## Rh2Pd7 (space group P-31m), neutral Rh vacancy, 27-atom cell
HISS results
DOS within ~0.4 eV of E_F: 0.917 states/eV per atom

## Hf2InN (space group R-3m)
optB86b-vdW results
DOS within ~0.4 eV of E_F: 0.380 states/eV per atom

## BaNiGa2 (space group Cmcm), Cu substituting for Ni, 1 in 8
r²SCAN results
DOS within ~0.4 eV of E_F: 0.526 states/eV per atom

## La2YIrO7 (space group Ama2, #40)
r²SCAN results
DOS within ~0.4 eV of E_F: 0.221 states/eV per atom
near-E_F spin polarization: -71.66 %
maximum spin magnetic moment on a single atom: 0.972 μ_B

## Sc4ZnC2Bi (space group P-6m2, #187), tungsten on the scandium site (site 2 of 2), 1 out of 16
HSE results
DOS within ~0.4 eV of E_F: 0.412 states/eV per atom

## CuMnTe2 (space group P-4m2, #115)
rev-vdW-DF2 results
DOS within ~0.4 eV of E_F: 0.447 states/eV per atom
near-E_F spin polarization: 71.88 %
maximum spin magnetic moment on a single atom: 3.899 μ_B

## Ag3Al5 (space group P2/m, #10), neutral silver on the aluminum site (next to 4 Ag and 8 Al), supercell size: 32 atoms
r²SCAN results
DOS within ~0.4 eV of E_F: 0.302 states/eV per atom

## BaMn2Bi2 (space group I4/mmm, #139)
GGA-PBEsol results
remark: not the ground state
DOS within ~0.4 eV of E_F: 0.837 states/eV per atom
near-E_F spin polarization: -40.96 %
maximum spin magnetic moment on a single atom: 3.795 μ_B
measured: ordered moment 3.83 μB (ThCr2Si2-type, single crystal, for Mn, 4 K, single-crystal neutron diffraction)

## CoNi4Cu3 (space group P3m1, #156)
r²SCAN results
DOS within ~0.4 eV of E_F: 0.876 states/eV per atom
near-E_F spin polarization: -64.84 %
shear modulus (VRH average): 73.48 GPa
VRH-averaged elastic modulus E: 195.2 GPa
stiffness matrix element C11: 319.1 GPa
stiffness matrix element C12: 158.9 GPa

## Ti6Ga2N (space group P4/mmm, #123), neutral vacancy on the gallium sublattice, supercell size: 36 atoms
GGA-PBEsol results
DOS within ~0.4 eV of E_F: 1.023 states/eV per atom

## Sc4Ru3In (space group P4/mmm, #123), zirconium on the scandium site, 1 out of 16
vdW-DF-C09 results
DOS within ~0.4 eV of E_F: 0.528 states/eV per atom

## L12 TiAl3 (space group Pm-3m), Cd substituting for Ti, 1 in 8
r²SCAN results
DOS within ~0.4 eV of E_F: 0.485 states/eV per atom

## CrNi9Cu2 (space group P4/mmm, #123), neutral chromium on the nickel site (site 3 of 4), supercell size: 48 atoms
GGA-PBEsol results
DOS within ~0.4 eV of E_F: 1.399 states/eV per atom
near-E_F spin polarization: -5.09 %
net spin magnetisation per cell: 12.94 μ_B
maximum spin magnetic moment on a single atom: 1.373 μ_B

## WFeIr6 (space group P4/mmm, #123), gold on the iridium site (site 2 of 2), 1 out of 24
GGA-PBEsol results
DOS within ~0.4 eV of E_F: 0.692 states/eV per atom
net spin magnetisation per cell: 0.000 μ_B
maximum spin magnetic moment on a single atom: 2.996 μ_B

## Mo7Ni (space group Im-3m, #229), neutral vacancy on the nickel sublattice, supercell size: 32 atoms
GGA-PBEsol results
remark: doubtful: the average over energy may be far from the value at the Fermi level itself, and can even change the other way
DOS within ~0.4 eV of E_F: 0.874 states/eV per atom

## TiMo3S5Se3 (space group Cm, #8), antimony on the selenium site (site 2 of 3), 1 out of 6
DFT-LDA results
DOS within ~0.4 eV of E_F: 0.525 states/eV per atom